Simulation summary

ordered Na₀.₅Li₀.₅H (P4/mmm, no. 123) was studied in DFT-PBEsol, where its volume equals 11.1 Å³ per atom. Within optB88-vdW, InPt₂Mg (I4/mmm, no. 139) (-1.5% biaxial strain in the (001) plane) is found to have a volume of 16.8 Å³ per atom. RuRhTa₂ (P4/mmm, no. 123) was studied in PET-OMat-S (machine-learned potential), where its volume equals 16.0 Å³ per atom. ZrAg₃NaSe₄ (P4̄3m, no. 215) was studied in hybrid DFT (HSE06), where its volume equals 28.5 Å³ per atom. PtTi₃ (Pm3̄n, no. 223) (+2% biaxial strain in the (111) plane) was studied in HSEsol+SOC, where its volume equals 15.6 Å³ per atom. Experimentally, unstrained PtTi3 (Pm-3n) has a volume of 15.91 Å³/atom (diffraction). RuAl7 (Fmmm) was studied in r2SCAN+SOC, where its volume equals 15.0 Å³ per atom. In₃SbTe₂ (Immm, no. 71) (at 0.5 GPa) was studied in PET-OMat-S (machine-learned potential), where its volume equals 30.0 Å³ per atom. Ru₃AgYb₂Si₄ (C222, no. 21) was studied in DFT-PBEsol, where its volume equals 16.5 Å³ per atom.